First-principles data

When Fe2CoPd (space group #123) is calculated with optB88-vdW, the density of states within about 0.4 eV of the Fermi level is 0.881 states/eV per atom, the spin polarisation near the Fermi level is -61.09 % and the largest spin moment on one atom is 2.869 μB.
When Si3Sb4 (space group P63/m) is calculated with PET-OMat-S (machine-learned potential), the elastic constant C44 is 9.30 GPa.
When a sheet of Bi2Se2Te is calculated with DFT-PBE, the hole mass (harmonic mean over directions) is 0.795 m_e.
We ran hybrid DFT (HSE06) on an ultrathin sheet of HfMoSe2Te2 (remark: doubtful: differences from other cells or methods may come from unequal k-meshes, smearings or other settings) and found that its net moment is 0.31 μB/atom.
When Sr2CoMnO5 (space group P4/mmm) (+2.4% uniaxial strain along [001]) is calculated with BLYP, the net moment is 0.61 μB/atom.
When InAl2As3 (space group P3m1) (-2% biaxial strain in the (0001) plane) is calculated with DFT (r2SCAN), the energy relative to the unstrained cell is 9.760 meV/atom and the mean in-plane stress, positive in tension is -3.250 GPa.
When Sc2H3P3O9 (space group P63/m) (+1.2% biaxial strain in the (0001) plane) is calculated with SevenNet-0 (machine-learned potential), the volume is 14.8 Å³/atom. As measured, unstrained Sc2H3P3O9 (P63/m) has a volume of 13.52 Å³/atom (293 K, diffraction).
When ordered WS0.5Se1.5 (space group #156) is calculated with PET-OMat-S+D3(BJ) (machine-learned potential), the volume is 19.4 Å³/atom.
We ran DFT-PBE on K3Cu3As2 (space group R-3m) (+1.5% biaxial strain in the (0001) plane) and found that its volume is 25.9 Å³/atom.
We ran PET-OMat-S (machine-learned potential) on an ultrathin sheet of platinum diselenide (PtSe2) (under an in-plane biaxial strain of +1.5%) and found that its lowest optical phonon at the zone centre (negative if imaginary) is 166.8 cm⁻¹.
We ran DFT-PBE on B2 iron rhodium and found that its density of states within about 0.2 eV of the Fermi level is 0.948 states/eV per atom, its mean Fermi velocity is 3.148 10⁵ m/s, its spin polarisation near the Fermi level is -79.17 % and its largest spin moment on one atom is 3.124 μB. In experiments on FeRh (Pm-3m), the ordered moment is 3.1 μB (ordered, for Fe, ferromagnetic phase, approximate).
We ran DFT-PBEsol on ZrTiTaN3 (space group #164) (P-3m1 configuration, 0% heteroatomic pairs) and found that its volume is 10.5 Å³/atom.
We ran PET-MAD-S 1.6 (machine-learned potential) on GeSi3C3Sn (space group #25) (under uniaxial strain of +3% in the [100] direction) and found that its volume is 13.7 Å³/atom.
When AlGa3AsP3 (space group R3m) is calculated with GW (G0W0@PBEsol), the calculated smallest direct gap is 1.714 eV.
We ran DFT (r2SCAN) on Ga2Al2SiO8 (space group Cm) (+0.75% biaxial strain in the (001) plane) and found that its calculated smallest direct gap is 4.045 eV.
When PbGeSi4N8 (space group #160) is calculated with WC (remark: doubtful: it includes the strain energy of another functional's geometry), the energy of formation is -0.40 eV/atom.
We ran RPBE on zincblende cadmium sulphide (under uniaxial strain of -0.75% in the [111] direction) and found that its volume is 27.0 Å³/atom. As measured, unstrained CdS (F-43m) has a volume of 24.81 Å³/atom (diffraction).
When ordered Cd0.5Zn0.5O (space group #156) is calculated with DFT (r2SCAN), the volume is 14.1 Å³/atom.
When Zr6Fe7In16 (space group #139) is calculated with DFT-PBE, the lattice constant a is 9.380 Å and the lattice constant c is 13.12 Å.
We ran DFT-PBE on GeBiSbSe4 (space group I-4m2) and found that its energy of formation is -0.19 eV/atom.
We ran DFT-PBEsol on lanthanum niobate (LaNbO4) (space group #65) (at 1.5 GPa) and found that its hole mass (harmonic mean over directions) is 1.304 m_e.
We ran PET-OMat-S (machine-learned potential) on Nb3CP2 (space group #155) and found that its volume is 14.8 Å³/atom.
When cesium lead trichloride (CsPbCl3) (space group #38) is calculated with PBE+D3, the energy relative to the Pm-3m structure is -2.05 meV/atom.
When Al6PAs5 (space group #156) is calculated with DFT-PBE (remark: doubtful), the mean electron mass is 0.43 m_e.
We ran DFT-PBE on yttrium chromite (YCrO3) (space group #167) (-1% biaxial strain parallel to (0001)) and found that its largest spin moment on one atom is 2.618 μB, its energy relative to the unstrained cell is 2.892 meV/atom and its mean in-plane stress, positive in tension is -3.961 GPa. Experimentally, unstrained YCrO3 (Pnma) has an ordered moment of 2.96 μB (for Cr, 4.2 K).
We ran DFT-PBE on tantala (Ta2O5) (space group #65) (+1.6% axial strain along [100] at fixed cross-section) (remark: doubtful) and found that its mean electron mass is 0.42 m_e.
When BaGa2H2 (space group #164) (under uniaxial strain of -1.5% in the [0001] direction) is calculated with DFT (r2SCAN), the mean transverse strain is 0.226 %.
When Hf3W3CN5 (space group #156) is calculated with PET-OMat-S (machine-learned potential), the lowest optical phonon at the zone centre (negative if imaginary) is 60.24 cm⁻¹.
When WMoO6 (space group P21) is calculated with PBE0@PBE, the calculated band gap is 3.53 eV.
We ran SevenNet-l3i5 (machine-learned potential) on Ta6BSi2 (space group #189) and found that its energy of formation is -0.58 eV/atom.
When Co3Ni2Si10 (space group #166) (under uniaxial strain of -3% in the [1-100] direction) is calculated with DFT (LDA), the density of states within about 0.4 eV of the Fermi level is 0.239 states/eV per atom.
We ran DFT (r2SCAN) on SnSi3C2Ge2 (space group Pm) (+0.8% biaxial strain in the (010) plane) and found that its longest distance from Sn to its first shell of neighbours is 2.260 Å and its strain normal to the (010) plane is -0.372 %.